First-principles data

With r²SCAN+rVV10, we obtain for Ge2Ni2Pt3Si3 in Cmmm, #65 (P = 16 GPa) a V/N of 13 Å3/atom.
With PBE, we obtain for zinc-blende BP a V/N of 12 Å3/atom. Measurements on BP (F-43m) find a volume of 11.68 Å³/atom (diffraction).